Compound & Symmetry & Case & Theory & Remark & Result & observed \\
\hline
Mg2CdO3 & P-3m1 & - & DFT-r2SCAN & doubtful & c-axis κ_lat at 300 K 8.459 W/mK & - \\
rhombohedral BaLiCu2 & R3m, rhombohedral & - & WC & - & electronic density of states near the Fermi level (within about 0.2 eV) 0.677 states/eV per atom; average Fermi velocity 3.132 10⁵ m/s & - \\
MgCdZn3S5 & R3m & +1% uniaxial strain along [1-100] & MACE-MPA-0 (machine-learned potential) & - & volume 22 Å³/atom & - \\
tetragonal ordered Ba0.75Ca0.25S & P4/mmm, tetragonal & lattice fixed to that of Ba3CaSe4 & GLLB-SC & - & calculated minimum direct band gap 4.758 eV & - \\
tetragonal Mn3Co4Si & I4/mmm, tetragonal & - & DFT-HSE06 & doubtful & formation energy per atom -0.2 eV atom⁻¹ & - \\
Ga3Al3N2Sb4 & P3m1 & - & DFT (LDA) & - & electronic density of states near the Fermi level (within about 0.4 eV) 0.250 states/eV per atom & - \\
cubic Be4S3O & P-43m, cubic & - & RPA@r2SCAN & - & E_mix (ref. BeS and BeO, both F-43m) 194.2 meV per atom & - \\
trigonal Ni2Ga2Sn & P-3m1, trigonal & (0001) in-plane biaxial strain of -3% & DFT (LDA) & - & electronic density of states near the Fermi level (within about 0.2 eV) 0.251 states/eV per atom; E(ε) − E(0) 19.24 meV per atom; mean in-plane stress (negative in compression) -6.952 GPa & - \\
tetragonal Mg2WCu3 & P4/mmm, tetragonal & - & r2SCAN+D3(BJ) & - & electronic density of states near the Fermi level (within about 0.2 eV) 0.379 states/eV per atom & - \\
monoclinic Ag2NaInI4 & P2/m, monoclinic & - & PET-MAD-S 1.6 (machine-learned potential) & - & G_VRH 7.17 GPa; E_VRH 19.50 GPa; VRH Poisson's ratio 0.361; longitudinal sound speed in the polycrystalline material 2.471 km/s; transverse elastic wave velocity in the polycrystal 1.153 km/s; Debye characteristic temperature from elastic data 120.3 K & - \\
Cs2CaH4 & I4/mmm & - & DD-r2SCANH & - & calculated bandgap energy 5.6 eV & - \\
HgGa2Se4 & P-42m & - & HISS & - & volume 26 Å³/atom & - \\
monoclinic Mg2Rh & C2/m, monoclinic & - & DFT (LDA) & - & volume 16 Å³/atom & - \\
triclinic ordered W0.5Mo0.5Se1.75S0.25 & P1, triclinic & - & r2SCAN+rVV10 & - & volume 20 Å³/atom & - \\
tetragonal Pb3SnSeTe3 & P4/mmm, tetragonal & - & DFT-HSE06 & without LO-TO splitting & highest optical phonon frequency at Γ 121 cm⁻¹ & - \\
rhombohedral ordered Ga0.8Al0.2As0.6Sb0.4 & R3m, rhombohedral & (10-10) in-plane biaxial strain of -1.2% & DFT-r2SCAN & - & lowest ω_opt(Γ) (< 0 if imaginary) 38.26 cm⁻¹ & - \\
rhombohedral BaMgAg2 & R-3m, rhombohedral & - & DFT-PBEsol & - & formation energy per atom -0.2 eV atom⁻¹ & - \\
triclinic TlTeS & P1, triclinic & - & rev-vdW-DF2 & - & hole conductivity effective mass (directional harmonic mean) 0.207 m0; G_VRH 11.14 GPa; E_VRH 27.84 GPa; VRH Poisson's ratio 0.249; longitudinal sound speed in the polycrystalline material 2.251 km/s & - \\
tetragonal Ag2GeMoN4 & I-4, tetragonal & - & MACE-MPA-0 (machine-learned potential) & without LO-TO splitting & highest optical phonon frequency at Γ 709 cm⁻¹ & - \\
hexagonal tungsten dinitride & P-6m2, hexagonal & +2.4% biaxial strain in (10-10), no Poisson relaxation & WC & - & calculated minimum direct band gap 1.108 eV & - \\
Ga5SbAs4 & I-4 & - & HISS & - & lowest ω_opt(Γ) (< 0 if imaginary) 92.31 cm⁻¹ & - \\
Cu & Fm-3m & +1.5% biaxial strain in the (110) plane & DFT-r2SCAN & - & volume 12 Å³/atom & unstrained Cu (Fm-3m): volume = 11.50 Å³/atom (diffraction) \\
MgCd5ZnTe7 & R3m & - & PBEsol+D3 & - & hole conductivity effective mass (directional harmonic mean) 0.204 m0 & - \\
cubic Ni3AgN & Pm-3m, cubic & (001) in-plane biaxial strain of +1.5% & PET-OMat-S (machine-learned potential) & - & E(ε) − E(0) 4.465 meV per atom; mean in-plane stress (negative in compression) 4.127 GPa & - \\